## TiCr2MnO8 (space group Cm)
r2SCAN0 results
maximum atom-resolved spin moment: 2.653 μ_B
E_mix (ref. Cr3MnO8 and Ti3MnO8, both Cm): -0.522 meV atom⁻¹

## Sr2FeNbO6(010) surface (space group P2_1/c), 11.1 Å film
r2SCAN+rVV10 results
remark: not the ground state
maximum atom-resolved spin moment: 3.973 μ_B

## C3N (space group Cmmm), neutral C vacancy (site 1 of 2), 32-atom cell
HLE16 results
remark: doubtful: differences from other cells or methods may come from unequal k-meshes, smearings or other settings
maximum atom-resolved spin moment: 0.742 μ_B

## Na2SrCoO4 (space group I-4), (100) surface, 5.7 Å film
PBEsol results
maximum atom-resolved spin moment: 1.827 μ_B

## LaCrCl5F (space group I4mm)
optPBE-vdW results
maximum atom-resolved spin moment: 2.800 μ_B

## Cs2MoOCl5(100) surface (space group I4mm), 7.2 Å film
PBEsol results
maximum atom-resolved spin moment: 0.442 μ_B

## β-LiFePO4
r2SCAN+rVV10 results
maximum atom-resolved spin moment: 3.531 μ_B
experiment: LiFePO4 (olivine, Pnma): ordered moment 3.93 μB (single crystal, for Fe, 10 K, single-crystal neutron diffraction)

## Rb3CrH6(110) surface (space group Fm-3m), 9.3 Å film
HSE06 results
maximum atom-resolved spin moment: 2.431 μ_B

## MgNiP2O7 (space group C2)
GAM results
maximum atom-resolved spin moment: 1.615 μ_B

## zircon-type EuCrO4
PBEsol+SOC results
maximum atom-resolved spin moment: 6.250 μ_B
maximum absolute local orbital moment: 0.682 μ_B

## WMn2Si (space group P4/mmm), Al substituting for Si, 1 in 8
SCAN+rVV10 results
maximum atom-resolved spin moment: 0.093 μ_B

## Cs2TlTiCl6 (space group R-3)
r2SCAN+rVV10 results
maximum atom-resolved spin moment: 0.870 μ_B

## FePd2Ni5 (space group C2/m)
HSE06 results
maximum atom-resolved spin moment: 3.388 μ_B

## HfS3 (space group P2_1/m), Cd replacing S (Cd_S) (site 3 of 3), 1 in 24
LDA results
maximum atom-resolved spin moment: 0.000 μ_B

## Sr2CoTcO6(100) surface (space group I4/m), 5.5 Å film
N12 results
remark: not the ground state
maximum atom-resolved spin moment: 2.260 μ_B

## SrNi2F6(11-20) surface (space group P-31m), 5.2 Å film
HSE06 results
maximum atom-resolved spin moment: 1.754 μ_B